Formula  Symmetry  Case  Theory  Remark  Result  experiment
tetragonal Be4CsP3  P4/mmm, #123  -  r²SCAN  -  volume 17 Å3/atom  -
orthorhombic Sn2Li7  Imma, #74  -  r²SCAN  -  volume 18 Å3/atom  Sn2Li7 (Cmmm): volume 17.84 Å³/atom (diffraction)
rhombohedral TiCs2Te3O12  R-3m, #166  -  r²SCAN  -  theoretical smallest direct gap 2.63 eV  -
trigonal KGdSe2O8  P-3m1, #164  -  r²SCAN  -  modulus of rigidity 18 GPa; Young's modulus 44 GPa  -
orthorhombic OsYB2  Pnma, #62  -  r²SCAN  -  magnetization M 0.0 μB/atom  -
orthorhombic HfBaSe3  Pnma, #62  gap: G0W0, wavelength: 589, thickness: 500  r2SCAN+rVV10 with independent particles and G0W0's gap, where absorption reaches 1 per μm  0.55 eV above the gap  optical absorption edge taken at α = 1 μm⁻¹ 1.99 eV  -
Cs2Sb2O5  P4/nmm  -  r²SCAN  -  volume 23 Å3/atom  -
rhombohedral VMnSe2  R-3m, #166  -  r²SCAN  -  density ρ 5.65 g cm⁻³; signed distance to the hull of all other phases (positive above) 68 meV per atom; cohesive energy (E_coh) 4.17 eV/atom  -
MgS  Cmcm  -  r²SCAN  -  formation energy from the elements -1.6 eV/atom  MgS (Fm-3m): formation enthalpy -346 kJ/mol (298.15 K)
NaBr3  C2/m  -  r²SCAN  -  magnetization M 0.0 μB/atom  -
Ni2As  Cmc21  -  r²SCAN  -  bulk modulus B_0 168 GPa  -
triclinic VAuCl6  P-1, #2  -  HSE  -  theoretical smallest direct gap 0.94 eV  -
rhombohedral Cs4I3O12  R-3m, #166  -  r²SCAN  -  volume 20 Å3/atom  -
Sc2ZrAs2Se2  C2/m  -  r2SCAN+rVV10  -  volume 23 Å3/atom  -
M'-type yttrium tantalate  -  -  HSE  -  theoretical band gap 5.7 eV  band gap 5.1 eV (powder, absorption edge and luminescence excitation)
W3Fe2SiC3  Amm2  -  r²SCAN  -  density ρ 12.47 g cm⁻³; signed distance to the hull of all other phases (positive above) 154 meV per atom; cohesive energy (E_coh) 6.79 eV/atom; density of states at the Fermi level 0.29 per eV per atom  -